Relaxed structures from a DFT study of Br on Te's site in MoTe2 (P63/mmc)

They can include metastable forms and reference structures, such as a clean host or a free molecule. Learned potentials proposed many of the starting structures, and made any amorphous part.

A periodic cell (BrMo18Te35, charge +1), relaxed in r2SCAN+rVV10 with forces of up to 0.31 eV/Å left:
54
Lattice="10.6266 0 0 5.3133 9.2029 0 0 0 14.1809" pbc="T T T"
Te 1.779 1.019 1.75
Te 8.856 1.019 1.75
Te 10.63 4.092 1.749
Te 5.317 1.02 1.754
Te 3.546 4.089 1.753
Te 7.087 4.089 1.753
Te 5.317 7.156 1.753
Te 8.86 7.157 1.755
Te 12.4 7.157 1.754
Mo 3.54 2.038 3.545
Mo 7.083 2.039 3.545
Mo 10.625 2.038 3.534
Mo 5.312 5.106 3.546
Mo 8.854 5.106 3.545
Mo 12.395 5.106 3.545
Mo 7.082 8.174 3.545
Mo 10.625 8.174 3.547
Mo 14.167 8.174 3.545
Te 1.771 1.024 5.332
Te 5.317 1.022 5.337
Te 8.864 1.024 5.332
Te 3.545 4.088 5.336
Te 7.089 4.088 5.337
Te 10.631 4.083 5.332
Te 5.317 7.157 5.337
Te 8.858 7.155 5.337
Te 12.402 7.156 5.337
Te 3.533 2.041 8.832
Te 7.089 2.039 8.832
Te 5.312 5.109 8.846
Te 8.862 5.103 8.822
Te 12.39 5.101 8.832
Te 7.082 8.187 8.824
Te 10.627 8.179 8.809
Te 14.169 8.181 8.83
Br 10.62 2.038 9.029
Mo 1.758 1.033 10.63
Mo 5.315 1.02 10.613
Mo 8.869 1.026 10.63
Mo 3.53 4.082 10.634
Mo 7.111 4.084 10.63
Mo 10.628 4.07 10.63
Mo 5.32 7.181 10.63
Mo 8.865 7.16 10.61
Mo 12.397 7.159 10.613
Te 3.536 2.028 12.421
Te 7.085 2.029 12.418
Te 5.317 5.111 12.414
Te 8.87 5.115 12.42
Te 12.382 5.109 12.421
Te 7.097 8.185 12.418
Te 10.625 8.176 12.414
Te 14.157 8.182 12.42
Te 10.621 2.037 12.462

A periodic cell (BrMo18Te35, charge -1, atomic moments summing to 1.9 μB), relaxed in r2SCAN+rVV10 with forces of up to 0.18 eV/Å left:
54
Lattice="10.6266 0 0 5.3133 9.2029 0 0 0 14.1809" pbc="T T T"
Te 1.776 1.018 1.744
Te 5.316 1.019 1.747
Te 8.856 1.019 1.741
Te 3.541 4.087 1.749
Te 10.63 4.092 1.749
Te 12.401 7.156 1.748
Te 7.086 4.086 1.752
Te 5.314 7.157 1.755
Te 8.86 7.157 1.753
Mo 3.541 2.037 3.545
Mo 7.087 2.035 3.545
Mo 10.623 2.035 3.535
Mo 5.308 5.102 3.545
Mo 8.855 5.106 3.546
Mo 12.397 5.11 3.548
Mo 7.084 8.178 3.547
Mo 10.629 8.175 3.546
Mo 14.164 8.182 3.546
Te 1.769 1.025 5.339
Te 5.316 1.021 5.342
Te 8.864 1.025 5.343
Te 3.541 4.085 5.341
Te 7.087 4.084 5.337
Te 10.629 4.081 5.339
Te 5.314 7.155 5.336
Te 8.859 7.156 5.339
Te 12.402 7.157 5.345
Te 7.102 2.042 8.85
Te 5.333 5.123 8.811
Te 8.828 5.12 8.788
Te 7.074 8.147 8.787
Te 10.615 8.171 8.828
Te 14.177 8.184 8.835
Te 3.524 2.039 8.871
Te 12.389 5.098 8.866
Br 10.653 2.056 9.006
Mo 1.786 0.891 10.643
Mo 5.324 1.003 10.617
Mo 8.867 1.004 10.635
Mo 3.612 4.135 10.62
Mo 7.097 4.121 10.626
Mo 10.532 4.175 10.644
Mo 8.827 7.142 10.615
Mo 5.337 7.156 10.626
Mo 12.393 7.172 10.616
Te 3.532 2.043 12.389
Te 7.096 2.038 12.406
Te 10.655 2.06 12.421
Te 5.33 5.12 12.439
Te 12.396 5.102 12.391
Te 10.617 8.171 12.409
Te 14.168 8.18 12.415
Te 8.828 5.136 12.454
Te 7.091 8.141 12.456

A periodic cell (BrMo18Te35, atomic moments summing to 1 μB), relaxed in r2SCAN+rVV10 with forces of up to 0.14 eV/Å left:
54
Lattice="10.6266 0 0 5.3133 9.2029 0 0 0 14.1809" pbc="T T T"
Te 1.778 1.015 1.748
Te 8.857 1.016 1.748
Te 5.317 1.018 1.753
Te 3.545 4.086 1.754
Te 7.089 4.086 1.753
Te 10.632 4.089 1.752
Te 5.318 7.153 1.756
Te 8.861 7.153 1.757
Te 12.403 7.154 1.752
Mo 3.54 2.035 3.547
Mo 7.087 2.036 3.547
Mo 10.628 2.035 3.537
Mo 5.314 5.102 3.547
Mo 8.857 5.102 3.549
Mo 12.398 5.107 3.549
Mo 7.085 8.174 3.549
Mo 10.63 8.171 3.548
Mo 14.168 8.173 3.548
Te 1.77 1.021 5.34
Te 5.318 1.019 5.34
Te 8.865 1.021 5.339
Te 3.545 4.084 5.34
Te 7.089 4.083 5.341
Te 10.631 4.078 5.339
Te 5.317 7.152 5.34
Te 8.861 7.153 5.34
Te 12.403 7.154 5.343
Te 7.106 2.029 8.843
Te 5.325 5.099 8.828
Te 8.851 5.097 8.814
Te 12.403 5.107 8.841
Te 7.078 8.143 8.799
Te 10.621 8.169 8.821
Te 14.185 8.179 8.843
Te 3.533 2.033 8.863
Br 10.655 2.049 9.009
Mo 1.795 0.915 10.646
Mo 5.328 1.002 10.618
Mo 8.89 1.024 10.632
Mo 3.566 4.117 10.63
Mo 7.101 4.084 10.63
Mo 10.605 4.138 10.639
Mo 5.334 7.143 10.63
Mo 8.847 7.143 10.615
Mo 12.393 7.162 10.615
Te 3.543 2.035 12.404
Te 7.104 2.021 12.413
Te 10.672 2.05 12.434
Te 5.327 5.101 12.433
Te 8.858 5.112 12.431
Te 12.404 5.114 12.418
Te 7.097 8.138 12.45
Te 10.623 8.168 12.415
Te 14.172 8.179 12.409

A periodic cell (BrMo38Te75, charge -1, atomic moments summing to 1.9 μB), relaxed in r2SCAN+rVV10:
114
Lattice="-12.3977 -9.2029 0 -14.1688 6.1353 0 -7.0844 0 -14.1809" pbc="T T T"
Te -17.709 -8.181 -12.437
Te -26.569 -5.113 -12.435
Te -23.026 -5.113 -12.435
Te -19.483 -5.11 -12.436
Te -15.942 -5.114 -12.431
Te -28.341 -2.043 -12.434
Te -24.8 -2.044 -12.437
Te -21.256 -2.045 -12.434
Te -17.711 -2.046 -12.433
Te -14.171 -2.047 -12.432
Te -10.625 -2.044 -12.435
Te -26.569 1.024 -12.434
Te -23.026 1.023 -12.438
Te -19.483 1.022 -12.437
Te -15.94 1.022 -12.436
Te -12.397 1.023 -12.434
Te -8.859 1.022 -12.443
Te -21.255 4.09 -12.435
Te -17.713 4.088 -12.433
Mo -19.484 -7.158 -10.644
Mo -15.94 -7.157 -10.631
Mo -28.338 -4.089 -10.634
Mo -24.796 -4.087 -10.635
Mo -21.253 -4.091 -10.633
Mo -17.712 -4.09 -10.631
Mo -14.169 -4.091 -10.631
Mo -26.568 -1.02 -10.634
Mo -23.027 -1.021 -10.636
Mo -19.482 -1.021 -10.636
Mo -15.941 -1.02 -10.633
Mo -12.397 -1.021 -10.635
Mo -8.854 -1.017 -10.636
Mo -24.793 2.047 -10.635
Mo -21.253 2.045 -10.636
Mo -17.71 2.044 -10.635
Mo -14.168 2.045 -10.633
Mo -10.622 2.044 -10.635
Mo -19.482 5.115 -10.633
Te -17.718 -8.177 -8.834
Te -23.028 -5.114 -8.836
Te -19.485 -5.12 -8.835
Te -15.942 -5.114 -8.83
Te -12.396 -5.112 -8.835
Te -28.34 -2.046 -8.83
Te -24.799 -2.045 -8.836
Te -21.256 -2.043 -8.836
Te -17.714 -2.045 -8.832
Te -14.17 -2.045 -8.834
Te -10.626 -2.043 -8.836
Te -23.024 1.022 -8.836
Te -19.483 1.021 -8.835
Te -15.941 1.022 -8.833
Te -12.396 1.021 -8.834
Te -8.85 1.026 -8.834
Te -21.256 4.09 -8.837
Te -17.712 4.089 -8.836
Te -14.17 4.09 -8.836
Te -12.41 -7.151 -5.351
Te -24.812 -4.087 -5.352
Te -21.297 -4.07 -5.395
Te -14.146 -4.077 -5.379
Te -10.622 -4.081 -5.352
Te -5.318 -1.06 -5.398
Te -23.041 -1.018 -5.354
Te -19.492 -1.032 -5.353
Te -15.935 -1.033 -5.352
Te -12.389 -1.018 -5.359
Te -8.841 -1.01 -5.354
Te -17.711 2.028 -5.352
Te -14.167 2.042 -5.355
Te -15.956 5.105 -5.355
Te -15.96 -7.165 -5.32
Te -17.722 -4.107 -5.319
Te -21.254 2.045 -5.349
Te -10.607 2.053 -5.342
Br -19.458 -7.144 -5.197
Mo -14.17 -8.194 -3.558
Mo -23.03 -5.083 -3.554
Mo -15.877 -5.08 -3.56
Mo -12.4 -5.096 -3.557
Mo -8.858 -5.11 -3.556
Mo -21.278 -2.058 -3.561
Mo -14.15 -2.052 -3.558
Mo -24.812 -2.041 -3.556
Mo -17.716 -2.042 -3.559
Mo -10.619 -2.035 -3.561
Mo -7.066 -2.039 -3.552
Mo -19.489 1.011 -3.557
Mo -15.934 1.012 -3.558
Mo -12.394 1.019 -3.562
Mo -17.74 4.078 -3.561
Mo -14.184 4.085 -3.558
Mo -19.596 -5.026 -3.536
Mo -5.308 0.893 -3.54
Mo -8.849 1.011 -3.546
Te -15.958 -7.159 -1.783
Te -12.412 -7.151 -1.759
Te -24.817 -4.086 -1.76
Te -17.716 -4.103 -1.785
Te -10.622 -4.079 -1.763
Te -7.083 -4.096 -1.761
Te -23.039 -1.019 -1.76
Te -19.492 -1.033 -1.763
Te -15.937 -1.032 -1.764
Te -12.389 -1.015 -1.76
Te -8.85 -1.011 -1.755
Te -17.709 2.03 -1.764
Te -14.163 2.04 -1.761
Te -10.612 2.05 -1.767
Te -7.058 2.068 -1.757
Te -15.956 5.104 -1.762
Te -21.298 -4.058 -1.713
Te -14.147 -4.076 -1.737
Te -5.306 -1.062 -1.712

A periodic cell (BrMo38Te75, charge +1), relaxed in r2SCAN+rVV10:
114
Lattice="-12.3977 -9.2029 0 -14.1688 6.1353 0 -7.0844 0 -14.1809" pbc="T T T"
Te -17.708 -8.182 -12.439
Te -26.567 -5.113 -12.431
Te -23.025 -5.113 -12.433
Te -19.483 -5.111 -12.438
Te -15.94 -5.113 -12.433
Te -28.337 -2.045 -12.433
Te -24.796 -2.045 -12.432
Te -21.254 -2.045 -12.433
Te -17.711 -2.046 -12.433
Te -14.169 -2.045 -12.432
Te -10.625 -2.044 -12.432
Te -26.567 1.024 -12.432
Te -23.024 1.024 -12.433
Te -19.483 1.023 -12.432
Te -15.94 1.022 -12.43
Te -12.396 1.022 -12.43
Te -8.857 1.022 -12.437
Te -21.253 4.09 -12.432
Te -17.709 4.089 -12.433
Mo -19.482 -7.158 -10.648
Mo -15.941 -7.158 -10.638
Mo -28.338 -4.09 -10.636
Mo -24.795 -4.091 -10.636
Mo -21.253 -4.092 -10.637
Mo -17.713 -4.092 -10.637
Mo -14.17 -4.091 -10.637
Mo -26.568 -1.022 -10.636
Mo -23.025 -1.022 -10.637
Mo -19.483 -1.023 -10.637
Mo -15.941 -1.024 -10.636
Mo -12.398 -1.024 -10.636
Mo -8.855 -1.02 -10.637
Mo -24.795 2.046 -10.636
Mo -21.254 2.046 -10.636
Mo -17.712 2.045 -10.636
Mo -14.168 2.044 -10.635
Mo -10.625 2.044 -10.636
Mo -19.481 5.115 -10.638
Te -17.716 -8.176 -8.844
Te -23.023 -5.113 -8.841
Te -19.483 -5.121 -8.843
Te -15.941 -5.114 -8.842
Te -12.397 -5.112 -8.841
Te -28.339 -2.045 -8.841
Te -24.796 -2.045 -8.841
Te -21.254 -2.045 -8.842
Te -17.713 -2.047 -8.841
Te -14.17 -2.047 -8.84
Te -10.624 -2.044 -8.841
Te -23.024 1.023 -8.839
Te -19.482 1.021 -8.841
Te -15.94 1.022 -8.84
Te -12.395 1.021 -8.84
Te -8.848 1.027 -8.843
Te -21.251 4.094 -8.842
Te -17.712 4.091 -8.841
Te -14.168 4.09 -8.84
Te -12.398 -7.161 -5.35
Te -21.246 -4.094 -5.35
Te -10.634 -4.092 -5.351
Te -23.027 -1.019 -5.352
Te -19.485 -1.014 -5.355
Te -15.943 -1.024 -5.352
Te -12.406 -1.03 -5.352
Te -17.712 2.046 -5.352
Te -14.169 2.043 -5.352
Te -15.934 5.109 -5.353
Te -15.952 -7.163 -5.349
Te -24.783 -4.098 -5.347
Te -17.723 -4.097 -5.348
Te -14.186 -4.1 -5.346
Te -8.858 -1.013 -5.348
Te -5.315 -1.013 -5.349
Te -10.618 2.039 -5.35
Te -21.257 2.061 -5.347
Br -19.485 -7.159 -5.19
Mo -14.174 -8.183 -3.558
Mo -12.404 -5.115 -3.553
Mo -8.858 -5.108 -3.554
Mo -24.793 -2.048 -3.553
Mo -21.252 -2.046 -3.559
Mo -17.718 -2.047 -3.559
Mo -14.178 -2.05 -3.553
Mo -10.629 -2.043 -3.557
Mo -19.484 1.029 -3.555
Mo -15.941 1.022 -3.555
Mo -12.395 1.018 -3.559
Mo -17.711 4.095 -3.559
Mo -14.164 4.086 -3.555
Mo -23.005 -5.125 -3.549
Mo -19.485 -5.134 -3.548
Mo -15.964 -5.125 -3.547
Mo -7.086 -2.022 -3.548
Mo -8.839 1.032 -3.547
Mo -5.333 1.032 -3.548
Te -15.951 -7.172 -1.755
Te -12.4 -7.162 -1.757
Te -24.788 -4.097 -1.758
Te -21.24 -4.089 -1.757
Te -17.731 -4.09 -1.756
Te -14.181 -4.098 -1.756
Te -10.632 -4.09 -1.757
Te -7.086 -4.082 -1.758
Te -23.024 -1.021 -1.758
Te -19.486 -1.017 -1.76
Te -15.948 -1.025 -1.757
Te -12.404 -1.027 -1.759
Te -8.865 -1.011 -1.756
Te -5.307 -1.01 -1.756
Te -17.712 2.05 -1.759
Te -14.167 2.041 -1.759
Te -10.621 2.03 -1.757
Te -15.937 5.111 -1.759
Te -7.086 2.044 -1.721

A periodic cell (BrMo38Te75, charge -1, atomic moments summing to 1.8 μB), relaxed in r2SCAN+rVV10:
114
Lattice="-12.3977 -9.2029 0 -14.1688 6.1353 0 -7.0844 0 -14.1809" pbc="T T T"
Te -17.71 -8.181 -12.435
Te -26.568 -5.113 -12.434
Te -23.025 -5.112 -12.434
Te -19.481 -5.11 -12.435
Te -15.941 -5.113 -12.43
Te -28.34 -2.042 -12.43
Te -24.798 -2.044 -12.435
Te -21.254 -2.045 -12.433
Te -17.711 -2.046 -12.432
Te -14.171 -2.047 -12.431
Te -10.624 -2.045 -12.432
Te -26.568 1.025 -12.431
Te -23.025 1.023 -12.433
Te -19.482 1.023 -12.432
Te -15.94 1.023 -12.433
Te -12.397 1.023 -12.432
Te -8.858 1.022 -12.441
Te -21.254 4.091 -12.432
Te -17.713 4.088 -12.431
Mo -19.486 -7.159 -10.645
Mo -15.943 -7.157 -10.633
Mo -28.339 -4.09 -10.637
Mo -24.798 -4.089 -10.638
Mo -21.254 -4.09 -10.635
Mo -17.713 -4.091 -10.633
Mo -14.17 -4.091 -10.633
Mo -26.568 -1.022 -10.636
Mo -23.027 -1.022 -10.637
Mo -19.483 -1.023 -10.636
Mo -15.942 -1.022 -10.634
Mo -12.398 -1.023 -10.636
Mo -8.856 -1.017 -10.635
Mo -24.794 2.046 -10.635
Mo -21.254 2.044 -10.636
Mo -17.711 2.043 -10.635
Mo -14.171 2.044 -10.635
Mo -10.623 2.043 -10.637
Mo -19.485 5.114 -10.634
Te -17.718 -8.176 -8.839
Te -23.027 -5.113 -8.841
Te -19.484 -5.119 -8.84
Te -15.942 -5.113 -8.835
Te -12.396 -5.112 -8.838
Te -28.34 -2.045 -8.839
Te -24.797 -2.045 -8.841
Te -21.255 -2.043 -8.839
Te -17.713 -2.045 -8.836
Te -14.169 -2.044 -8.838
Te -10.626 -2.043 -8.838
Te -23.024 1.022 -8.839
Te -19.483 1.022 -8.839
Te -15.94 1.023 -8.837
Te -12.395 1.022 -8.84
Te -8.851 1.027 -8.838
Te -21.255 4.09 -8.839
Te -17.711 4.09 -8.84
Te -14.169 4.091 -8.84
Te -21.295 -4.068 -5.393
Te -14.153 -4.078 -5.375
Te -10.628 -4.085 -5.351
Te -5.317 -1.065 -5.392
Te -19.494 -1.029 -5.353
Te -15.938 -1.031 -5.351
Te -12.392 -1.019 -5.355
Te -8.841 -1.013 -5.35
Te -14.167 2.041 -5.355
Te -15.952 5.104 -5.35
Te -15.961 -7.165 -5.318
Te -12.41 -7.153 -5.349
Te -24.809 -4.089 -5.345
Te -17.725 -4.101 -5.321
Te -23.041 -1.017 -5.349
Te -21.258 2.044 -5.347
Te -17.711 2.027 -5.348
Te -10.606 2.052 -5.34
Br -19.454 -7.142 -5.201
Mo -14.17 -8.192 -3.556
Mo -23.017 -5.087 -3.552
Mo -15.889 -5.081 -3.557
Mo -12.407 -5.097 -3.555
Mo -8.861 -5.109 -3.554
Mo -21.275 -2.056 -3.559
Mo -14.156 -2.053 -3.557
Mo -24.812 -2.041 -3.553
Mo -17.72 -2.037 -3.558
Mo -10.617 -2.034 -3.56
Mo -7.066 -2.04 -3.551
Mo -19.49 1.013 -3.556
Mo -15.931 1.014 -3.556
Mo -12.389 1.025 -3.561
Mo -17.734 4.079 -3.559
Mo -14.18 4.082 -3.555
Mo -19.589 -5.027 -3.539
Mo -5.302 0.892 -3.54
Mo -8.844 1.013 -3.546
Te -15.959 -7.157 -1.781
Te -12.412 -7.152 -1.759
Te -24.812 -4.088 -1.761
Te -17.718 -4.099 -1.78
Te -10.628 -4.081 -1.762
Te -7.087 -4.096 -1.759
Te -23.039 -1.017 -1.76
Te -19.493 -1.03 -1.76
Te -15.94 -1.033 -1.762
Te -12.391 -1.017 -1.762
Te -8.849 -1.011 -1.757
Te -17.71 2.03 -1.765
Te -14.164 2.038 -1.759
Te -10.61 2.047 -1.768
Te -7.055 2.069 -1.762
Te -15.953 5.105 -1.762
Te -21.29 -4.058 -1.716
Te -14.154 -4.077 -1.738
Te -5.306 -1.064 -1.716

A periodic cell (BrMo38Te75, atomic moments summing to 0.9 μB), relaxed in r2SCAN+rVV10:
114
Lattice="-12.3977 -9.2029 0 -14.1688 6.1353 0 -7.0844 0 -14.1809" pbc="T T T"
Te -17.71 -8.182 -12.436
Te -26.568 -5.113 -12.433
Te -23.025 -5.112 -12.433
Te -19.482 -5.11 -12.437
Te -15.941 -5.113 -12.43
Te -28.339 -2.044 -12.431
Te -24.798 -2.044 -12.433
Te -21.255 -2.044 -12.433
Te -17.711 -2.046 -12.433
Te -14.172 -2.046 -12.431
Te -10.625 -2.045 -12.432
Te -26.568 1.024 -12.431
Te -23.026 1.023 -12.433
Te -19.483 1.023 -12.433
Te -15.94 1.023 -12.432
Te -12.398 1.022 -12.432
Te -8.859 1.022 -12.439
Te -21.254 4.09 -12.432
Te -17.712 4.089 -12.432
Mo -19.484 -7.158 -10.647
Mo -15.943 -7.159 -10.635
Mo -28.339 -4.09 -10.637
Mo -24.797 -4.089 -10.637
Mo -21.254 -4.091 -10.637
Mo -17.714 -4.091 -10.635
Mo -14.171 -4.091 -10.634
Mo -26.569 -1.022 -10.635
Mo -23.027 -1.022 -10.637
Mo -19.483 -1.023 -10.637
Mo -15.942 -1.023 -10.635
Mo -12.399 -1.023 -10.637
Mo -8.856 -1.019 -10.636
Mo -24.796 2.045 -10.635
Mo -21.255 2.045 -10.636
Mo -17.712 2.044 -10.636
Mo -14.17 2.045 -10.635
Mo -10.626 2.045 -10.637
Mo -19.484 5.114 -10.635
Te -17.718 -8.176 -8.841
Te -23.026 -5.112 -8.841
Te -19.484 -5.12 -8.842
Te -15.943 -5.114 -8.838
Te -12.397 -5.112 -8.838
Te -28.341 -2.045 -8.838
Te -24.798 -2.045 -8.84
Te -21.255 -2.044 -8.842
Te -17.714 -2.046 -8.838
Te -14.17 -2.045 -8.839
Te -10.626 -2.043 -8.84
Te -23.025 1.022 -8.839
Te -19.483 1.021 -8.84
Te -15.941 1.023 -8.84
Te -12.396 1.021 -8.84
Te -8.85 1.027 -8.842
Te -21.255 4.091 -8.841
Te -17.712 4.09 -8.84
Te -14.17 4.091 -8.84
Te -21.273 -4.081 -5.378
Te -14.159 -4.09 -5.362
Te -10.626 -4.09 -5.35
Te -5.313 -1.067 -5.387
Te -23.033 -1.02 -5.354
Te -19.491 -1.025 -5.356
Te -15.934 -1.034 -5.35
Te -12.389 -1.026 -5.352
Te -17.704 2.027 -5.35
Te -14.162 2.036 -5.355
Te -10.604 2.041 -5.35
Te -15.954 -7.171 -5.317
Te -12.401 -7.161 -5.349
Te -24.792 -4.099 -5.343
Te -17.718 -4.093 -5.338
Te -8.84 -1.013 -5.347
Te -21.256 2.045 -5.347
Te -15.943 5.101 -5.35
Br -19.455 -7.145 -5.19
Mo -14.162 -8.197 -3.555
Mo -23.003 -5.121 -3.552
Mo -15.918 -5.083 -3.553
Mo -12.399 -5.109 -3.553
Mo -8.858 -5.114 -3.554
Mo -21.268 -2.052 -3.561
Mo -14.155 -2.055 -3.555
Mo -24.797 -2.046 -3.554
Mo -17.722 -2.042 -3.561
Mo -10.613 -2.04 -3.559
Mo -19.483 1.016 -3.556
Mo -15.928 1.011 -3.556
Mo -12.382 1.023 -3.561
Mo -8.829 1.031 -3.553
Mo -17.724 4.074 -3.559
Mo -14.171 4.075 -3.555
Mo -19.541 -5.051 -3.544
Mo -7.072 -2.038 -3.55
Mo -5.303 0.898 -3.538
Te -15.95 -7.164 -1.777
Te -12.402 -7.161 -1.757
Te -24.795 -4.099 -1.765
Te -17.716 -4.088 -1.765
Te -10.624 -4.087 -1.758
Te -7.085 -4.096 -1.76
Te -23.031 -1.022 -1.758
Te -19.49 -1.027 -1.761
Te -15.939 -1.036 -1.763
Te -12.387 -1.022 -1.763
Te -8.847 -1.006 -1.761
Te -17.704 2.028 -1.762
Te -14.159 2.033 -1.759
Te -10.602 2.033 -1.762
Te -7.042 2.063 -1.758
Te -15.943 5.1 -1.761
Te -21.266 -4.072 -1.733
Te -14.158 -4.087 -1.744
Te -5.3 -1.066 -1.718

A periodic cell (BrMo18Te35, charge +1), relaxed in HSE06 with forces of up to 0.20 eV/Å left:
54
Lattice="10.6266 0 0 5.3133 9.2029 0 0 0 14.1809" pbc="T T T"
Te 1.778 1.018 1.771
Te 5.316 1.02 1.776
Te 8.855 1.018 1.772
Te 3.545 4.088 1.774
Te 7.086 4.089 1.774
Te 10.629 4.091 1.771
Te 5.316 7.156 1.775
Te 8.859 7.156 1.776
Te 12.4 7.157 1.776
Mo 3.541 2.039 3.545
Mo 7.083 2.039 3.545
Mo 10.626 2.039 3.534
Mo 5.312 5.107 3.546
Mo 8.854 5.106 3.545
Mo 12.396 5.106 3.545
Mo 7.083 8.175 3.545
Mo 10.625 8.174 3.547
Mo 14.168 8.175 3.545
Te 1.77 1.024 5.31
Te 5.316 1.021 5.315
Te 8.863 1.023 5.31
Te 3.544 4.088 5.314
Te 7.088 4.087 5.315
Te 10.63 4.082 5.31
Te 5.316 7.157 5.315
Te 8.857 7.155 5.316
Te 12.401 7.155 5.315
Te 8.863 5.104 8.843
Te 7.083 8.187 8.846
Te 10.628 8.179 8.831
Te 3.534 2.041 8.854
Te 7.09 2.039 8.854
Te 5.313 5.11 8.868
Te 12.391 5.102 8.854
Te 14.17 8.181 8.851
Br 10.621 2.039 9.051
Mo 1.757 1.032 10.63
Mo 5.314 1.019 10.613
Mo 8.868 1.025 10.63
Mo 3.53 4.082 10.634
Mo 7.11 4.083 10.63
Mo 10.627 4.069 10.63
Mo 5.319 7.181 10.63
Mo 8.864 7.16 10.61
Mo 12.397 7.158 10.613
Te 3.537 2.029 12.4
Te 7.086 2.029 12.397
Te 10.621 2.037 12.44
Te 5.318 5.112 12.392
Te 8.871 5.116 12.398
Te 12.383 5.11 12.399
Te 7.098 8.185 12.396
Te 10.626 8.177 12.392
Te 14.158 8.182 12.398

A periodic cell (BrMo18Te35, charge -1, net moment 2 μB), relaxed in HSE06 with forces of up to 0.27 eV/Å left:
54
Lattice="10.6266 0 0 5.3133 9.2029 0 0 0 14.1809" pbc="T T T"
Te 1.776 1.018 1.767
Te 5.317 1.02 1.77
Te 8.856 1.018 1.767
Te 3.543 4.088 1.773
Te 7.086 4.087 1.774
Te 10.628 4.092 1.77
Te 5.315 7.154 1.775
Te 8.86 7.156 1.773
Te 12.4 7.156 1.773
Mo 3.54 2.037 3.544
Mo 7.084 2.037 3.545
Mo 10.625 2.038 3.534
Mo 5.311 5.103 3.547
Mo 8.853 5.107 3.546
Mo 12.395 5.106 3.546
Mo 7.084 8.174 3.544
Mo 10.625 8.175 3.545
Mo 14.167 8.175 3.545
Te 1.77 1.022 5.312
Te 5.317 1.021 5.319
Te 8.864 1.023 5.312
Te 3.543 4.084 5.317
Te 7.088 4.085 5.319
Te 10.629 4.082 5.313
Te 5.316 7.155 5.317
Te 8.86 7.157 5.318
Te 12.4 7.156 5.318
Te 5.307 5.114 8.828
Te 8.823 5.137 8.83
Te 12.418 5.131 8.84
Te 7.066 8.132 8.819
Te 14.179 8.143 8.821
Te 3.528 2.036 8.892
Te 7.116 2.043 8.898
Te 10.626 8.178 8.869
Br 10.639 2.078 9.049
Mo 1.785 0.892 10.637
Mo 8.864 0.896 10.641
Mo 5.321 1.021 10.623
Mo 3.573 4.137 10.625
Mo 7.058 4.157 10.623
Mo 10.618 4.243 10.638
Mo 5.313 7.135 10.624
Mo 8.828 7.155 10.618
Mo 12.424 7.159 10.619
Te 3.526 2.043 12.367
Te 7.115 2.05 12.362
Te 10.633 2.074 12.378
Te 5.31 5.113 12.421
Te 8.822 5.142 12.418
Te 12.422 5.132 12.413
Te 7.077 8.131 12.426
Te 14.171 8.141 12.432
Te 10.623 8.176 12.376

A periodic cell (BrMo18Te35, net moment 1 μB), relaxed in HSE06 with forces of up to 0.15 eV/Å left:
54
Lattice="10.6266 0 0 5.3133 9.2029 0 0 0 14.1809" pbc="T T T"
Te 1.774 1.019 1.769
Te 5.313 1.022 1.773
Te 8.853 1.02 1.769
Te 3.54 4.089 1.774
Te 7.084 4.089 1.773
Te 10.627 4.093 1.771
Te 5.312 7.156 1.775
Te 8.856 7.157 1.776
Te 12.397 7.158 1.773
Mo 3.536 2.038 3.544
Mo 7.081 2.04 3.544
Mo 10.623 2.039 3.534
Mo 5.308 5.106 3.545
Mo 8.851 5.106 3.545
Mo 12.392 5.109 3.545
Mo 7.079 8.176 3.545
Mo 10.624 8.176 3.545
Mo 14.163 8.177 3.545
Te 1.766 1.024 5.312
Te 5.313 1.023 5.316
Te 8.861 1.025 5.311
Te 3.54 4.088 5.315
Te 7.085 4.087 5.316
Te 10.627 4.083 5.311
Te 5.312 7.156 5.315
Te 8.856 7.156 5.314
Te 12.398 7.158 5.317
Te 5.325 5.103 8.842
Te 8.839 5.111 8.833
Te 7.075 8.129 8.804
Te 10.613 8.174 8.842
Te 3.53 2.033 8.893
Te 7.104 2.034 8.86
Te 12.399 5.119 8.858
Te 14.18 8.183 8.868
Br 10.665 2.058 9.037
Mo 1.784 0.882 10.638
Mo 5.336 1.006 10.617
Mo 8.89 1.034 10.627
Mo 3.568 4.133 10.626
Mo 7.095 4.083 10.626
Mo 10.589 4.152 10.634
Mo 5.336 7.147 10.626
Mo 8.836 7.153 10.613
Mo 12.386 7.168 10.614
Te 3.535 2.036 12.366
Te 7.104 2.024 12.389
Te 10.678 2.055 12.404
Te 5.326 5.104 12.411
Te 8.847 5.123 12.409
Te 12.399 5.122 12.393
Te 7.092 8.127 12.438
Te 10.615 8.173 12.39
Te 14.169 8.185 12.378

A periodic cell (BrMo18Te35, charge +1), relaxed in DD-RSH-CAM with forces of up to 0.11 eV/Å left:
54
Lattice="10.6266 0 0 5.3133 9.2029 0 0 0 14.1809" pbc="T T T"
Te 1.778 1.019 1.767
Te 5.316 1.02 1.772
Te 8.855 1.019 1.768
Te 3.545 4.089 1.77
Te 7.087 4.089 1.77
Te 10.629 4.092 1.767
Te 5.316 7.156 1.771
Te 8.86 7.156 1.772
Te 12.4 7.157 1.772
Mo 3.541 2.039 3.545
Mo 7.083 2.039 3.545
Mo 10.626 2.039 3.534
Mo 5.312 5.106 3.546
Mo 8.854 5.106 3.545
Mo 12.396 5.106 3.545
Mo 7.083 8.175 3.545
Mo 10.625 8.174 3.547
Mo 14.168 8.174 3.545
Te 1.77 1.024 5.314
Te 5.316 1.022 5.319
Te 8.863 1.023 5.314
Te 3.544 4.088 5.318
Te 7.089 4.088 5.319
Te 10.63 4.083 5.314
Te 5.316 7.157 5.319
Te 8.858 7.155 5.32
Te 12.402 7.155 5.319
Te 7.09 2.039 8.85
Te 8.863 5.103 8.839
Te 12.391 5.102 8.85
Te 7.082 8.187 8.842
Te 10.628 8.179 8.827
Te 14.169 8.181 8.848
Te 3.533 2.041 8.85
Te 5.313 5.109 8.864
Br 10.621 2.038 9.047
Mo 1.757 1.032 10.63
Mo 5.314 1.019 10.613
Mo 8.868 1.026 10.631
Mo 3.53 4.082 10.634
Mo 7.11 4.083 10.63
Mo 10.628 4.069 10.63
Mo 5.319 7.181 10.63
Mo 8.864 7.16 10.61
Mo 12.397 7.158 10.613
Te 3.536 2.029 12.404
Te 7.085 2.029 12.401
Te 10.621 2.037 12.444
Te 5.318 5.111 12.396
Te 8.87 5.116 12.402
Te 12.382 5.11 12.403
Te 7.098 8.185 12.4
Te 10.626 8.176 12.396
Te 14.158 8.182 12.402
